Simulation summary

PBEsol+D3(BJ) run on spinel cadmium aluminum selenide (remark: doubtful: it includes the strain energy of another functional's geometry) finished: E_form = -0.7 eV/atom
r²SCAN+D3(BJ) run on InB7N8 (Cm) finished: E_form = -1.0 eV/atom
r²SCAN run on WMoN2 (P63/mmc) finished: E_form = -0.4 eV/atom
MACE-MPA-0 (machine-learned potential) run on GaTaO4 (I41/amd) finished: E_form = -2.5 eV/atom
GGA-PBE run on tetragonal LaScAl2O6 (I-42m) (remark: doubtful: it includes the strain energy of another functional's geometry) finished: E_form = -3.1 eV/atom
GGA-PBEsol run on PbHgTe2 (P4/mmm) finished: E_form = -0.2 eV/atom
GGA-PBE run on hexagonal cesium magnesium iodide (P6_3/mmc) finished: E_form = -1.4 eV/atom
LDA run on In3AlSb2As2 (C2) finished: E_form = -0.2 eV/atom
GGA-PBEsol run on tetragonal RuFe2Pt (P4/mmm) finished: E_form = 0.0 eV/atom
PET-OMat-S (machine-learned potential) run on rhombohedral CuBS2 (R3m) finished: E_form = -0.1 eV/atom
GGA-PBE run on trigonal Ti5Cr2Pd21 (P-3m1) finished: E_form = -0.5 eV/atom
GGA-PBE run on tetragonal GeSi2 (I-4m2) finished: E_form = 0.0 eV/atom
GGA-PBEsol run on cubic Ba2TiSnO6 (Fm-3m) (remark: doubtful: it includes the strain energy of another functional's geometry) finished: E_form = -2.7 eV/atom
LDA run on tetragonal Au3AsSe4 (I-42m) (remark: doubtful: it includes the strain energy of another functional's geometry) finished: E_form = 0.1 eV/atom
GGA-PBE run on orthorhombic Sc2PbTe4 (Pnma) finished: E_form = -1.0 eV/atom
GGA-PBE run on Y4Sc2AlInN8 (Pm) finished: E_form = -1.4 eV/atom
r²SCAN run on Ca2AlNbO6 (P4/mmm) (remark: doubtful: it includes the strain energy of another functional's geometry) finished: E_form = -3.2 eV/atom
PET-OMAD-S (machine-learned potential) run on hexagonal aluminum nitride (P6_3/mmc) (remark: doubtful: it includes the strain energy of another functional's geometry) finished: E_form = -0.9 eV/atom [experimental value: AlN (P63mc): formation enthalpy -318 kJ/mol, or -1.65 eV/atom (298 K, Kubaschewski thermochemical tables)]
PET-OMat-S (machine-learned potential) run on CdMgS2 (Cm) finished: E_form = -1.0 eV/atom
rVV10 run on cubic FeGa4 (Im-3m) (remark: doubtful: it includes the strain energy of another functional's geometry) finished: E_form = -0.1 eV/atom
SevenNet-l3i5 (machine-learned potential) run on rhombohedral ordered GaP0.6As0.4 (R3m) finished: E_form = -0.4 eV/atom
GGA-PBE run on hexagonal YNi3GaBi (P-6m2) (remark: doubtful: it includes the strain energy of another functional's geometry) finished: E_form = -0.1 eV/atom
r²SCAN+D3(BJ) run on tetragonal ordered Cd0.25Hg0.75Cl2 (P-42m) (remark: doubtful: it includes the strain energy of another functional's geometry) finished: E_form = -0.9 eV/atom
GGA-PBEsol run on Nb3V3S8 (Pm) finished: E_form = -1.2 eV/atom
LDA run on monoclinic Ta3VSe10 (Pm) finished: E_form = -0.4 eV/atom
GGA-PBE run on rhombohedral PbSnCl4 (R-3m) finished: E_form = -1.1 eV/atom
PET-OMat-S (machine-learned potential) run on PbCuTe2 (P4/mmm) finished: E_form = 0.1 eV/atom
TPSS run on Pb2TiSnO6 (Pmm2) (remark: doubtful: it includes the strain energy of another functional's geometry) finished: E_form = -1.9 eV/atom
GGA-PBEsol run on trigonal InNbC2 (P3m1), ordered P3m1 structure with 12% unlike-atom pairs finished: E_form = 0.6 eV/atom
r²SCAN+rVV10 run on hexagonal MoSeTe (P-6m2) (remark: doubtful: it includes the strain energy of another functional's geometry) finished: E_form = -0.5 eV/atom
GGA-PBE run on tetragonal Li4PbSe2I2 (P4/mmm) finished: E_form = -1.0 eV/atom
TPSS run on trigonal Ta4WMoC6 (P3m1) (remark: doubtful: it includes the strain energy of another functional's geometry) finished: E_form = -0.4 eV/atom